DFT results

| crystal | space group | system | expt. | theory | remark | result |
|---|---|---|---|---|---|---|
| Ge3Si13 | Cm | +2% uniaxial strain along [100] | - | GFN1-xTB (tight binding) | - | electron band mass 0.36 m_e |
| W2MoSe9 | Cmmm | - | - | PBE | - | DOS near E_F (about ±0.4 eV) 0.825 states/eV per atom |
| CsRbPtI6 | F-43m | - | - | HSE06@PBE | - | calculated minimum direct band gap 1.228 eV |
| SnSi7 | R3 | - | - | GFN1-xTB (tight binding) | without LO-TO splitting | top zone-centre optical mode 462 cm^-1 |
| TiSiC2 | P3m1 | - | - | LDA | - | formation energy -0.10 eV/atom |
| wurtzite ZnS | P63mc | started as wurtzite | - | MACE-MPA-0 (machine-learned potential) | - | ΔE relative to Cm 3.35 meV/atom |
| Ta2MoCN2 | P-6m2 | - | - | r²SCAN | - | formation energy -0.78 eV/atom |
| BaCaNb2O6 | P4/mmm | - | - | CHGNet 0.3.0 (machine-learned potential) | - | lowest ω_opt(Γ) (< 0 if imaginary) -101.7 cm^-1 |
| h-BN | P6_3/mmc | - | - | BLYP | doubtful | hole conductivity effective mass (directional harmonic mean) 1.006 m_e |
| Pt2NiCuAl5 | P3m1 | -0.75% uniaxial strain parallel to [0001] | - | PET-MAD-S 1.6 (machine-learned potential) | - | strain energy per atom 0.304 meV/atom; uniaxial stress (+ tensile, − compressive) -0.761 GPa |
| LiPbSn | P6_3/mmc | - | - | PBEsol | - | density ρ 7.198 g/cc; mean NN distance 3.092 Å; length of lattice vector a 5.279 Å; c 6.363 Å; Sn-site bond length averaged over the 11 nearest neighbours 3.285 Å |
| ScMg | Pm-3m | at the lattice parameters of CeMg | - | PBE | - | bulk modulus B_0 21 GPa |
| In2S3 | R-3m | -1% uniaxial strain along [1-100] | unstrained In2S3 (β, I41/amd): smallest direct gap = 2.0 eV (300 K, optical) | HSE06@PBE | - | calculated minimum direct band gap 1.691 eV |
| SiSn | Pmma | biaxially strained by -2.4% in the (001) plane | - | GFN1-xTB (tight binding) | - | strain energy per atom 7.525 meV/atom; mean biaxial stress (tension positive) -1.859 GPa |
| NiTiSb | F-43m | - | volume = 16.87 Å³/atom (diffraction) | r²SCAN | - | mean atomic volume 17.2 Å3/atom |
| Pb2SnCd2Se5 | R3m | - | - | PBEsol | - | mean atomic volume 25.3 Å3/atom |
| ScTaAlAs | Pmmn | - | - | PET-OMAD-S (machine-learned potential) | - | formation energy -0.38 eV/atom |
| Ag2PtV3O8 | Cmc2_1 | - | - | r²SCAN | - | magnetic moment 0.36 μ_B/atom |
| SrTiO3 | P4mm | - | SrTiO3 (cubic perovskite, Pm-3m): band gap = 3.1 eV | PBE+U | - | calculated band-gap energy 2.20 eV |
| YSc2InN4 | P4mm | biaxially strained by -2.25% in the (001) plane, cell otherwise fixed | - | PBEsol | - | strain energy per atom 19.37 meV/atom; mean biaxial stress (tension positive) -11.54 GPa |
| MnFe2Co2 | Fmmm | - | - | MACE-MPA-0 (machine-learned potential) | doubtful: it relaxed to a cell whose proportions differ from the given one's by over 8% | lowest ω_opt(Γ) (< 0 if imaginary) 57.17 cm^-1 |
| CdZnO2 | P-4m2 | +1.5% uniaxial strain along [100], other dimensions held | - | PBEsol | - | lowest ω_opt(Γ) (< 0 if imaginary) 95.33 cm^-1 |
| HfZr2TaSi4 | Pmm2 | - | - | PET-OMat-S (machine-learned potential) | - | formation energy -0.44 eV/atom |
| Sc5Al2P7 | C2/m | -2% biaxial strain in the (010) plane | - | PET-OMAD-S (machine-learned potential) | - | mean atomic volume 17.0 Å3/atom |